DFT results

formula & symmetry & case & method & remark & result & experiment \\
\hline
Zr2S3Te & P3m1 & - & rVV10 & - & elastic constant C33 38.64 GPa; elastic constant C44 6.03 GPa; Hill-averaged Poisson ratio 0.287 & - \\
ZrTiAs & I4/mmm & pressurized to 15 GPa & DFT-PBEsol & - & near-Fermi-level density of states (DOS, window half-width ≈ 0.2 eV) 0.522 states/eV per atom & - \\
Sn2HfSiO6 & R3 & -1% biaxial strain in the (0001) plane & sX-LDA & - & calculated min. direct gap 3.759 eV; E(ε) − E(0) 2.827 meV per atom; average of the two in-plane principal stresses (tension taken as positive) -3.004 GPa & - \\
HfTi4Se10 & P-3m1 & - & rVV10 & - & softest optical mode frequency at q = 0 (negative if unstable) 14.98 cm-1 & - \\
Hf2ZrSSe5 & Cm & - & optB88-vdW & - & volume 25 Å³/atom & - \\
In2BiO2 & Fmmm & - & r²SCAN+rVV10 & - & volume 19 Å³/atom & - \\
Cd4SSe2Te & P-4m2 & - & mBEEF & - & hole effective mass (harmonic mean over directions) 0.293 m0 & - \\
In2Ga2NSb3 & Cm & pressurized to 3 GPa & PET-MAD-S 1.6 (machine-learned potential) & - & volume 25 Å³/atom & - \\
MgAu6In & P-6m2 & - & DFT-PBEsol & - & B_0 140 GPa & - \\
Al5P3As2 & Imm2 & - & DFT-HSE06 & - & calculated band gap 2.1 eV & - \\
PtRh2 & I4/mmm & - & DFT-PBEsol & without LO-TO splitting & highest optical phonon frequency at Γ 231 cm-1 & - \\
ScTaMo4 & F-43m & - & DFT-r2SCAN & - & calculated density 9.684 g/cc; mean nearest-neighbour distance 2.796 Å; lattice parameter a 7.478 Å; avg. NN distance at the Ta site (16 neighbors) 3.135 Å & - \\
PbSn2ZnSeS3 & Cm & - & DFT-PBEsol & - & B_0 37 GPa & - \\
metacinnabar (HgS) & - & - & DFT-PBEsol & - & directionally averaged lattice thermal conductivity κ_L at 300 K 1.649 W/m·K; lattice thermal conductivity (κ_xx + κ_yy + κ_zz)/3 at 300 K with one isotope per element 1.653 W/m·K & - \\
ScRhZn4 & F-43m & uniaxial [001] strain of -1.2% & DFT-PBEsol & - & E(ε) − E(0) 1.408 meV per atom; uniaxial tensile stress (negative in compression) -2.680 GPa & - \\
LiAgZnIn & F-43m & with the lattice vectors of PdAgZnIn & r²SCAN+SOC & - & calculated band gap 0.0 eV & - \\
HgZn2CdSSe3 & Cm & +1.5% biaxial strain parallel to (001), zero out-of-plane strain & BEEF-vdW & - & calculated band gap 0.2 eV & - \\
Rb4H2O2BrCl & Pm & - & EV93 & - & average electron effective mass 0.45 m0 & - \\
Na2NiPd2Se4 & Fmmm & - & WC & doubtful: it includes the strain energy of another functional's geometry & Na2Pd3Se4–Na2Ni3Se4 mixing energy (Fmmm endmembers as reference) -0.387 meV per atom & - \\
Li2CaSi & F-43m & - & DFT-PBEsol & doubtful: the gap is so narrow that the bands may be inverted & average electron effective mass 0.37 m0 & - \\
AlAg2InO4 & P-3m1 & with the lattice vectors of ScAg2InO4 & DFT (LDA) & - & calculated min. direct gap 1.346 eV & - \\
Mg5ZnS2Se2Te2 & P1 & - & DFT-PBEsol & - & highest zone-center phonon frequency of the computed cell 335.0 cm-1; Zn3SSeTe–Mg3SSeTe mixing energy (Cm endmembers as reference) 15.31 meV per atom; hole effective mass (harmonic mean over directions) 0.665 m0 & - \\
Co8Al3C & P422 & with the lattice vectors of W8Al3C & DFT-PBEsol & - & softest optical mode frequency at q = 0 (negative if unstable) -331.6 cm-1 & - \\
Mn4GaC & I422 & - & DFT (LDA) & not the ground state; doubtful & volume 10 Å³/atom & - \\
BaCu2 & P6/mmm & - & DFT-r2SCAN & - & near-Fermi-level density of states (DOS, window half-width ≈ 0.2 eV) 0.420 states/eV per atom; average Fermi velocity 5.490 10⁵ m/s; G_VRH 19.85 GPa; aggregate Young's modulus Y (VRH) 51.59 GPa; elastic constant C11 72.86 GPa; elastic constant C12 32.82 GPa & - \\
chalcopyrite AgGaS2 & - & uniaxial [001] strain of +0.75% & DFT-r2SCAN & - & ⟨ε_⊥⟩ -0.298 % & - \\
SrCaLa2Pt & P4/mmm & - & DFT-HSE06 & - & formation energy per atom -0.5 eV per atom & - \\
CuInSSe & I212121 & uniaxial [001] strain of -1.5% & DFT-r2SCAN & without LO-TO splitting & highest optical phonon frequency at Γ 300 cm-1 & - \\
Ca2Mg3Pd2 & C2/m & - & HISS & - & volume 23 Å³/atom & - \\
ilmenite-type MgGeO3 & - & biaxial ε_∥ = -3%, (10-10) plane & MACE-MPA-0+D3(BJ) (machine-learned potential) & without LO-TO splitting & highest optical phonon frequency at Γ 728 cm-1 & unstrained MgGeO3 (R-3): highest zone-centre phonon = 719 cm⁻¹ (powder, 293 K, Raman spectroscopy) \\
Mo4Ir3Pt & Cmm2 & - & DFT-PBEsol & without LO-TO splitting & highest optical phonon frequency at Γ 233 cm-1 & - \\
GaAl7P8 & P3m1 & - & PET-OMAD-S (machine-learned potential) & - & volume 20 Å³/atom & - \\